Computed values

hexagonal diamond Si; DFT-LDA; volume per atom: 19.6 Å3/atom; vs measured: Si (Fd-3m): volume 20.02 Å³/atom (300 K, diffraction)
monoclinic Hf7ZrC8 (#12), at 2.5 GPa; DFT (PBE); volume per atom: 12.6 Å3/atom
AuO2 (Cmcm); PBE+D3(BJ); volume per atom: 13.6 Å3/atom
rhombohedral Si2CGe (#160); DFT (PBEsol); volume per atom: 15.7 Å3/atom
orthorhombic FeRhPdNi (#47); DFT (PBEsol); volume per atom: 12.7 Å3/atom
monoclinic WMo3N2 (#8); PET-OMAD-S (machine-learned potential); volume per atom: 11.9 Å3/atom
cubic Pb2TiReO6 (#225); DFT (PBEsol); volume per atom: 12.2 Å3/atom
monoclinic Pd3Ir (#15); DFT (PBEsol); volume per atom: 14.3 Å3/atom
tetragonal MnPtNi6 (#123); DFT (PBEsol); volume per atom: 11.3 Å3/atom
Ti (Fm-3m); DFT-LDA; volume per atom: 16.0 Å3/atom; vs measured: Ti (P63/mmc): volume 17.64 Å³/atom (diffraction)
monoclinic HfSnS3O (#8), +3.6% uniaxial strain along [010]; DFT (PBE); volume per atom: 22.0 Å3/atom
trigonal NbMo2S3Se3 (#156), +0.75% biaxial strain in the (0001) plane; r2SCAN+D3(BJ); volume per atom: 19.6 Å3/atom
tetragonal HfZr3Au6In6 (#121), -1.6% biaxial strain in the (001) plane; PET-OMat-S (machine-learned potential); volume per atom: 20.3 Å3/atom
cubic LiMg2Pt (#225), +2% biaxial strain in the (111) plane; DFT (PBE); volume per atom: 17.1 Å3/atom
hexagonal SiO2 (#180), +1% biaxial strain in the (10-10) plane; non-SCC DFTB (tight binding); volume per atom: 13.1 Å3/atom; vs measured: unstrained SiO2 (P6222): volume 13.23 Å³/atom (diffraction)
monoclinic AlNbO4, +0.5% uniaxial strain along [001]; CHGNet 0.3.0 (machine-learned potential); volume per atom: 12.3 Å3/atom